We ran CHGNet 0.3.0 (machine-learned potential) on K<sub>2</sub>NaAlF<sub>6</sub> in #225 and found that its shear modulus (Hill average) is 23.50 GPa, its Young's modulus (Hill average) is 59.51 GPa, its elastic constant C11 is 72.68 GPa, its elastic constant C12 is 27.26 GPa, its elastic constant C44 is 24.04 GPa and its Poisson's ratio (Hill average) is 0.266.
When MgGeO<sub>2</sub> in #166 is calculated with PET-OMAD-S (machine-learned potential), the shear modulus (Hill average) is 108.0 GPa, the Young's modulus (Hill average) is 256.2 GPa, the elastic constant C11 is 264.4 GPa, the elastic constant C12 is 69.21 GPa, the elastic constant C13 is 50.88 GPa and the elastic constant C33 is 358.4 GPa.
As measured, Cu (Fm-3m) has a shear modulus of 46 GPa (99.90% pure), a Young's modulus of 123 GPa (approximate), a C11 of 168 GPa (fcc, single crystal, 298 K), a C12 of 121 GPa (single crystal, 300 K), a C44 of 75.46 GPa (fcc, 300 K, resonant ultrasound spectroscopy) and a Poisson's ratio of 0.35 (annealed). We ran MACE-MPA-0 (machine-learned potential) on Cu in Fm-3m and found that its shear modulus (Hill average) is 45.76 GPa, its Young's modulus (Hill average) is 122.9 GPa, its elastic constant C11 is 157.6 GPa, its elastic constant C12 is 117.4 GPa, its elastic constant C44 is 78.57 GPa and its Poisson's ratio (Hill average) is 0.343.
When Ru<sub>2</sub>AlSi in #123 (SL with (m, n) = (1, 1)) is calculated with r2SCAN, the shear modulus (Hill average) is 135.2 GPa, the Young's modulus (Hill average) is 344.2 GPa, the Drude plasma energy (mean over directions) is 6.668 eV, the Drude plasma energy (in the basal plane) is 6.804 eV, the Drude plasma energy (along c) is 6.388 eV and the resistivity times mean free path, ρλ (mean over directions) is 9.465 10⁻¹⁶ Ω m².
We ran SevenNet-l3i5 (machine-learned potential) on TaIrCo<sub>2</sub> in #123 and found that its shear modulus (Hill average) is 68.98 GPa, its Young's modulus (Hill average) is 188.8 GPa, its elastic constant C11 is 342.2 GPa, its elastic constant C12 is 231.8 GPa, its elastic constant C13 is 191.8 GPa and its elastic constant C33 is 272.5 GPa.
In the lab, SnO2 (P42/mnm) shows a shear modulus of 98 GPa (polycrystal, 293 K), a Young's modulus of 262 GPa (single crystal, Voigt-Reuss-Hill average of ultrasonic elastic constants), a C11 of 261.7 GPa (cassiterite (rutile structure), 298 K), a C12 of 177.2 GPa (single crystal) and a C13 of 155.5 GPa (cassiterite (rutile structure), 298 K). When rutile SnO<sub>2</sub> in #136 is calculated with PBEsol, the shear modulus (Hill average) is 86.83 GPa, the Young's modulus (Hill average) is 226.1 GPa, the elastic constant C11 is 226.8 GPa, the elastic constant C12 is 162.2 GPa and the elastic constant C13 is 142.4 GPa.
We ran PET-OMAD-S (machine-learned potential) on zinc-blende BeSe in #216 (P = 12 GPa) and found that its shear modulus (Hill average) is 58.59 GPa, its Young's modulus (Hill average) is 151.7 GPa, its elastic constant C11 is 174.8 GPa, its elastic constant C12 is 97.25 GPa, its elastic constant C44 is 77.29 GPa and its Poisson's ratio (Hill average) is 0.295.
We ran PET-MAD-S 1.6 (machine-learned potential) on Ti<sub>2</sub>CuAl in #139 and found that its shear modulus (Hill average) is 55.28 GPa, its Young's modulus (Hill average) is 143.6 GPa, its elastic constant C11 is 170.9 GPa, its elastic constant C12 is 65.66 GPa, its elastic constant C13 is 109.5 GPa and its elastic constant C33 is 176.2 GPa.
When TiMoAlC in #186 is calculated with MACE-MPA-0 (machine-learned potential), the shear modulus (Hill average) is 105.9 GPa, the Young's modulus (Hill average) is 269.2 GPa, the elastic constant C11 is 337.4 GPa, the elastic constant C12 is 138.7 GPa, the elastic constant C13 is 120.9 GPa and the elastic constant C33 is 329.3 GPa.
When ordered ZnS<sub>0.5</sub>Te<sub>0.5</sub> in #115 is calculated with PBEsol, the shear modulus (Hill average) is 27.72 GPa, the Young's modulus (Hill average) is 72.41 GPa, the elastic constant C11 is 108.8 GPa, the elastic constant C12 is 29.40 GPa and the elastic constant C13 is 50.06 GPa.
When rock-salt SrTe is calculated with PBEsol, the shear modulus (Hill average) is 21.79 GPa, the Young's modulus (Hill average) is 54.33 GPa, the elastic constant C11 is 86.39 GPa, the elastic constant C12 is 10.37 GPa and the elastic constant C44 is 14.75 GPa.
In the lab, CsCl (CsCl type, Pm-3m) shows a shear modulus of 10.14 GPa (286 K, Hill average from single-crystal constants, ultrasonic pulse). In the lab, CsCl (cubic, Pm-3m) shows a Young's modulus of 25 GPa (293 K, polycrystal average from single-crystal data). We ran LDA on B1 CsCl and found that its shear modulus (Hill average) is 7.49 GPa, its Young's modulus (Hill average) is 19.93 GPa, its elastic constant C11 is 47.06 GPa, its elastic constant C12 is 5.82 GPa, its elastic constant C44 is 3.19 GPa and its highest zone-centre vibration of the computed cell is 120.2 cm⁻¹.